[r2SCAN+U] perovskite rubidium cobalt fluoride: formation energy = -2.68 eV per atom
[r2SCAN meta-GGA] cesium chromate (Cs₂CrO₄) (C2/m) (remark: the crystal is unstable): energy to give off O2 = 5.72 eV per molecule
[r2SCAN meta-GGA] RuOF₃ (Cc): volume = 13.2 Å³ per atom
[r2SCAN meta-GGA] K₂CrVF₆ (Fm-3m): magnetic moment = 0.10 μB per atom
[r2SCAN meta-GGA] Ca₂La₃Fe₃O₁₂ (P1): density = 5.73 g/cm³, energy above competing phases = 7 meV/atom, cohesive energy = 5.95 eV/atom
[r2SCAN meta-GGA] Hf3GeO8 (I-42m): density = 9.42 g/cm³, cohesive energy = 7.11 eV/atom
[r2SCAN meta-GGA] CrV2Se3 (P63/mcm): formation energy = -0.91 eV per atom
[r2SCAN+U] ZnMo₂O₄ (Fd-3m): formation energy = -1.88 eV per atom
[r2SCAN meta-GGA] FeSbO₃ (C2/c): formation energy = -1.50 eV per atom
[r2SCAN+U] CaPdF6 (R-3): volume = 14.2 Å³ per atom; vs experiment: volume 14.18 Å³/atom (diffraction)
[r2SCAN meta-GGA] Y4GeS2Br4 (P-3m1): density = 4.15 g/cm³, energy above competing phases = 62 meV/atom, cohesive energy = 4.85 eV/atom
[DFT (PBE)] YUO4 (R-3m): density = 8.39 g/cm³, energy above competing phases = -19 meV/atom, cohesive energy = 7.28 eV/atom, states at Fermi level = 0.59 per eV per atom
[r2SCAN meta-GGA] Ca₂SiB₂O₇ (P2₁): computed least direct gap = 6.53 eV
[evGW0] NaH₂P₃O₆F₆ (P1): computed band gap = 10.93 eV
[DFT (PBE)] FeB-type YNi: formation energy = -0.44 eV per atom
[r2SCAN meta-GGA] pyrite-type SiAs2 (Pa-3): formation energy = 0.03 eV per atom; vs experiment: SiAs2 (Pbam): formation enthalpy -11.1 kJ/mol (298 K, direct synthesis drop calorimetry)